DFT results

Task: estimate the SevenNet-0 (machine-learned potential) result for CoRuSi2 (#123).
Answer: E_form -0.49 eV atom⁻¹

Task: estimate the PBE+D3(BJ) result for the (110) surface of CsKO (F-43m) (11.7 Å film).
Answer: calculated bandgap 1.04 eV

Task: estimate the LDA result for the (100) surface of BaMnGe (P4/nmm) (5.9 Å film) (remark: doubtful: this method may have relaxed the cell to another structure than the given one).
Answer: density of states within about 0.2 eV of the Fermi energy 0.945 states/eV per atom, spin polarization around the Fermi energy 0.94 % and largest local magnetic moment (spin contribution) 1.751 μ_B

Q: What does GGA-PBE give for the InSb (010) surface (#59) (d_slab = 6.0 Å) (remark: doubtful)?
A: The density of states within about 0.2 eV of the Fermi energy is 0.395 states/eV per atom.

When W (Im-3m) is measured, the volume is 15.85 Å³/atom (diffraction).
Q: What does revPBE give for bcc W?
A: The volume per atom is 16.4 A^3/atom.

Task: estimate the PET-OMat-S (machine-learned potential) result for a neutral N monovacancy (V_{N}) (site 6 of 6) in GaIn5N6 (#156) (36-atom simulation cell, with respect to the elemental phases).
Answer: defect formation enthalpy ΔHf 1.64 eV

Q: What does PBE+D3(BJ) give for a sheet of In6Te3Se2S (Cm) (1 layer)?
A: The cleavage energy Ecl is 0.50 J m⁻².

Task: estimate the revPBE result for a neutral Cr monovacancy (V_{Cr}) in C2CrTi (#166) (supercell size: 28 atoms) (remark: doubtful: the average over energy may be far from the value at the Fermi level itself, and can even change the other way).
Answer: density of states within about 0.4 eV of the Fermi energy 0.488 states/eV per atom

Task: estimate the GGA-PBE result for neutral antisite As on the Sb sublattice (As_{Sb}) (site 2 of 2) in AsGa4Sb3 (#38) (32-atom simulation cell, with respect to the elemental phases).
Answer: defect formation enthalpy ΔHf -0.27 eV

Q: What does GGA-PBE give for a neutral Mg monovacancy (V_{Mg}) in Al2Mg (#227) (Mg-rich limit, 48-atom supercell) (remark: doubtful: it includes the strain energy of another functional's geometry)?
A: The defect formation enthalpy ΔHf is 1.25 eV.

Q: What does GGA-PBE give for substitutional Ti on the Bi site (Ti_{Bi}) in a sheet of BiSbSeTe2 (1/4 substitution)?
A: The a is 4.279 Å, the lattice parameter b is 7.408 Å, the distance between the outermost atomic planes is 7.157 Å, the ⟨d⟩ from the doped site to its 6 NNs is 2.770 Å and the relative change in area per atom is -0.382 %.

Task: estimate the LDA result for Pb substituting for Bi (site 7 of 8) in Bi4S3Se3 (Pm) (1 in 16).
Answer: substitution energy E_sub 0.37 eV

Q: What does r²SCAN give for the MoTaW (100) surface (#42) (d_slab = 4.8 Å) (remark: doubtful: it includes the strain energy of another functional's geometry)?
A: The surface energy per unit area is 3.72 J m⁻².

Q: What does GGA-PBE give for BiO4V (#125)?
A: The calculated bandgap is 1.28 eV.

Q: What does r²SCAN give for dyscrasite (Ag3Sb) (#25)?
A: The density of states within about 0.4 eV of the Fermi energy is 0.293 states/eV per atom.

Task: estimate the PBEsol+D3(BJ) result for neutral H in an interstitial position (H_{i}) in rocksalt CdO (Cd-rich limit, 32-atom supercell) (remark: doubtful: it includes the strain energy of another functional's geometry).
Answer: defect formation enthalpy ΔHf -0.31 eV

When CeCo2Si2 (I4/mmm) is measured, the volume is 15.34 Å³/atom (diffraction).
Q: What does r²SCAN give for CeCo2Si2 (#139)?
A: The volume per atom is 14.9 A^3/atom.

Task: estimate the HSE06 result for BiCuOSe (#129).
Answer: calculated minimum vertical band gap 1.519 eV

Task: estimate the GGA-PBEsol result for Cd substituting for Ti in alpha-TiCl3 (R-3) (25% Cd).
Answer: total magnetization of the cell 1.926 μ_B and largest local magnetic moment (spin contribution) 0.855 μ_B

Q: What does PET-OMat-S (machine-learned potential) give for vacancy-ordered double perovskite Br6Rb2Sn?
A: The volume per atom is 37.3 A^3/atom.

Task: estimate the LDA result for the B20 GeRu (001) surface (#198) (d_slab = 7.2 Å).
Answer: E_vac − EF 4.91 eV

Task: estimate the GGA-PBEsol result for CoNiSi4 (#123) (at a (001) biaxial strain of -1%).
Answer: density of states within about 0.4 eV of the Fermi energy 0.182 states/eV per atom

Q: What does GGA-PBE give for substitutional Cl on the Se site (Cl_{Se}) (site 1 of 3) in Pt2Se6Sn (#164) (1/24 substitution) (remark: doubtful: it includes the strain energy of another functional's geometry)?
A: The substitution energy E_sub is 0.49 eV.

Q: What does r²SCAN give for substitutional Ga on the Co site (Ga_{Co}) in Co3PtSi4 (#146) (1/12 substitution) (remark: doubtful: it includes the strain energy of another functional's geometry)?
A: The substitution energy E_sub is 3.20 eV.

Task: estimate the PET-MAD-S 1.6 (machine-learned potential) result for the Cu4S4Ti (001) surface (#121) (d_slab = 5.3 Å).
Answer: surface energy per unit area 0.41 J m⁻²

Task: estimate the RPBE result for C4Si2TaTi (#156) (remark: doubtful: the average over energy may be far from the value at the Fermi level itself, and can even change the other way).
Answer: density of states within about 0.4 eV of the Fermi energy 0.226 states/eV per atom

When SeZn (F-43m) is measured, the ionisation energy is 6.82 eV (vacuum-cleaved surface).
Q: What does PBEsol+D3(BJ) give for the hexagonal SeZn (11-20) surface (d_slab = 6.1 Å)?
A: The E_vac − E_VBM is 5.94 eV.

Task: estimate the GGA-PBE result for the (11-20) surface of Al3AsSb2 (P3m1) (10.6 Å film).
Answer: E_vac − E_VBM 4.79 eV

Q: What does GFN1-xTB (tight binding) give for AsGa4P3 (#38)?
A: The volume per atom is 22.8 A^3/atom.

Measurements on CTa (phase not stated) find a mean surface energy of 1.29 J/m² (1373 K).
Q: What does PET-OMat-S (machine-learned potential) give for the CTa (10-10) surface (#186) (d_slab = 5.9 Å)?
A: The surface energy per unit area is 1.85 J m⁻².

Q: What does GGA-PBE give for Cd substituting for Al (next to 6 Al, 2 Ta and 4 Ti) in TiTaAl2 (P2/m) (1 in 18)?
A: The substitution energy E_sub is 0.91 eV.

Q: What does GGA-PBEsol give for CdMgO2 (#115)?
A: The density is 5.027 g cm⁻³, the mean NN distance is 2.038 Å, the average bond length from Cd to its 4 closest atoms is 2.192 Å and the average bond length from Mg to its 4 closest atoms is 1.986 Å.